Simulation summary

When Sr2MgZn7 (P-4m2) is calculated with r2SCAN meta-GGA, the bulk modulus is 51 GPa.
We ran r2SCAN meta-GGA on W2ZnCuSr4O12 (P4/m) and found that its bulk modulus is 148 GPa.
When BiAsSe (Pnma) is calculated with r2SCAN+rVV10, the bulk modulus is 35 GPa.
When Ag4BaGe2 (Cmmm) is calculated with r2SCAN meta-GGA, the bulk modulus is 68 GPa.
We ran r2SCAN+rVV10 on Ba6AsP2N (P21/c) and found that its bulk modulus is 34 GPa.
We ran r2SCAN+rVV10 on Ba5SeS4 (Immm) and found that its bulk modulus is 45 GPa.
We ran r2SCAN meta-GGA on Co4YLaP4 (P4/mmm) and found that its bulk modulus is 133 GPa.
We ran r2SCAN meta-GGA on Ga3Zn2Sr2 (C2/m) and found that its bulk modulus is 43 GPa.
When Rh2HfSn (I4/mmm) is calculated with r2SCAN meta-GGA, the bulk modulus is 197 GPa.
When 5M martensite GaMnNi2 is calculated with r2SCAN meta-GGA, the bulk modulus is 168 GPa. Experimentally, GaMnNi2 (Fm-3m) has a bulk modulus of 133 GPa.
We ran r2SCAN meta-GGA on alpha-TeO2 (P41212) and found that its bulk modulus is 40 GPa. As measured, it has a bulk modulus of 43.7 GPa (paratellurite, 298 K, adiabatic).
We ran r2SCAN+rVV10 on Bi2Au2SrBa (P-3m1) and found that its bulk modulus is 48 GPa.
We ran r2SCAN+U on TiP3O9 (titanium(III) metaphosphate) (Cc) and found that its bulk modulus is 51 GPa.
We ran r2SCAN meta-GGA on Pd5MgP2 (Immm) and found that its bulk modulus is 127 GPa.
When InHf2N (R-3m) is calculated with r2SCAN meta-GGA, the bulk modulus is 152 GPa.
We ran r2SCAN meta-GGA on PdNd4O7 (P-1) and found that its bulk modulus is 139 GPa.